How well do first-principles methods describe AgMn3(H2AsO4)(AsO4)2 (C2/c)?

Volume: calculated: r2SCAN+U 11.89 Å³/atom | measured: 11.84 Å³/atom (diffraction)